Calculated properties

C15Bi2O15W3 (space group P-1, No. 2) was studied in r2SCAN+rVV10, where its mean atomic volume equals 16.7 Å³ per atom. Experimentally, C15Bi2O15W3 (P-1) has a volume of 17.61 Å³/atom (diffraction).
Within PBEsol, ordered Si0.4Ge0.6 (space group R3m, No. 160) (at a pressure of 6 GPa) is found to have a mean atomic volume of 20.2 Å³ per atom.
Within HSE06, Ti2WMoC4 (titanium tungsten molybdenum carbide) (space group C2/m, No. 12) is found to have a mean atomic volume of 10.0 Å³ per atom.
Within r2SCAN, Ru6Al5Ge (ruthenium aluminum germanide) (space group Cmmm, No. 65) is found to have a mean atomic volume of 13.3 Å³ per atom.
the Cu-Sn compound CuSn (space group P6/mmm, No. 191) was studied in LDA, where its mean atomic volume equals 18.2 Å³ per atom. Experimentally, CuSn (P63/mmc) has a volume of 19.33 Å³/atom (diffraction).
Within PBEsol, Ag2PuCl6 (silver plutonium chloride) (space group C2/m, No. 12) is found to have a mean atomic volume of 26.2 Å³ per atom.
Within PBEsol, the V-W compound V3W2 (space group C2/m, No. 12) is found to have a mean atomic volume of 14.0 Å³ per atom.
Within HSE06+D3(BJ), CSe2 (space group Cmce) (at 4 GPa) is found to have a mean atomic volume of 21.5 Å³ per atom.
HgP2 (mercury phosphide) (space group P63/mmc, No. 194) (+3% biaxial strain parallel to (0001)) was studied in HSE06+D3, where its mean atomic volume equals 23.8 Å³ per atom.
the Ba-Ag-Ga compound BaAg2Ga (space group R-3m, No. 166) was studied in PBEsol, where its mean atomic volume equals 25.7 Å³ per atom.
Within HISS, Ni3AgSn2Sb (space group Cm) (+1.5% biaxial strain in the (100) plane) is found to have a mean atomic volume of 17.2 Å³ per atom.
the Zr-Os-Ru compound Zr8OsRu (space group P-1, No. 2) was studied in r2SCAN, where its mean atomic volume equals 20.8 Å³ per atom.
Ti2Pd3NiGe3 (titanium palladium nickel germanide) (space group Amm2, No. 38) was studied in PBEsol, where its mean atomic volume equals 14.9 Å³ per atom.
9R-ZnS was studied in HSE06, where its mean atomic volume equals 20.0 Å³ per atom. Measurements on ZnS (16-layer polytype, P63mc) find a volume of 19.78 Å³/atom (diffraction).
BaZnGe2O6 (space group R-3) was studied in MACE-MPA-0 (machine-learned potential), where its mean atomic volume equals 14.7 Å³ per atom.
HgIrLi2 (space group I4/mmm) was studied in PBEsol, where its mean atomic volume equals 14.6 Å³ per atom.
the Zr-Ru compound Zr15Ru (space group Pm-3m, No. 221) was studied in r2SCAN, where its mean atomic volume equals 22.4 Å³ per atom.
Ba2LaTaO6 (barium lanthanum tantalum oxide) (space group P21/c, No. 14) (+1.2% biaxial strain parallel to (010)) was studied in r2SCAN, where its mean atomic volume equals 16.4 Å³ per atom.
Within HSE06, AuAgCl6 (gold silver chloride) (space group P312, No. 149) (at a pressure of 1 GPa) is found to have a mean atomic volume of 23.9 Å³ per atom.
Within PET-MAD-S 1.6 (machine-learned potential), CdHg3Mg4S2Se6 (space group Cm, No. 8) (ε_[010] = -1%, uniaxial) is found to have a mean atomic volume of 27.0 Å³ per atom.
Within MACE-MPA-0 (machine-learned potential), rock-salt GaTe (space group Fm-3m) (at 6 GPa) is found to have a mean atomic volume of 23.7 Å³ per atom. In the lab, GaTe (C2/m) at ambient pressure shows a volume of 29.94 Å³/atom (diffraction).
Within HSE06, CsNa2VSe4 (cesium sodium vanadium selenide) (space group I-42m, No. 121) is found to have a mean atomic volume of 32.2 Å³ per atom.
Within PBEsol, La2Ir3CuIn4 (space group P-4m2) is found to have a mean atomic volume of 21.3 Å³ per atom.
the W-Ru compound WRu (space group P4/nmm, No. 129) was studied in SCAN, where its mean atomic volume equals 14.4 Å³ per atom.
Within SOGGA, In4GaAsSb4 (space group Imm2, No. 44) (-0.8% biaxial strain parallel to (001)) is found to have a mean atomic volume of 31.5 Å³ per atom.
Within r2SCAN, TaRh2 (space group I41/amd) is found to have a mean atomic volume of 15.0 Å³ per atom.
Within PET-OMat-S+D3(BJ) (machine-learned potential), ScBi2SeS3Cl (space group Cm, No. 8) (-0.75% biaxial strain parallel to (001)) (remark: doubtful: it relaxed to a cell whose proportions differ from the given one's by over 8%) is found to have a mean atomic volume of 22.8 Å³ per atom.
Within r2SCAN, FeHgO (iron mercury oxide) (space group C2/m, No. 12) (AFM, alternating (010) planes) (remark: doubtful: the cells may differ in a second way, such as a distortion that only some of them made, so their differences needn't come from the stated change) is found to have a mean atomic volume of 17.8 Å³ per atom.
Mn2AlB2 MAB phase (space group Cmmm, No. 65) was studied in PBEsol, where its mean atomic volume equals 8.8 Å³ per atom. Measurements on it find a volume of 9.35 Å³/atom (diffraction).
NbMoTe4 (niobium molybdenum telluride) (space group P-3m1, No. 164) (+1% biaxial strain parallel to (0001)) was studied in r2SCAN+rVV10, where its mean atomic volume equals 26.9 Å³ per atom.
Within SevenNet-l3i5 (machine-learned potential), RhBiSe (rhodium bismuth selenide) (space group P213, No. 198) is found to have a mean atomic volume of 21.7 Å³ per atom.
Al7N3Sb2As2 (space group P1, No. 1) was studied in PBEsol, where its mean atomic volume equals 17.3 Å³ per atom.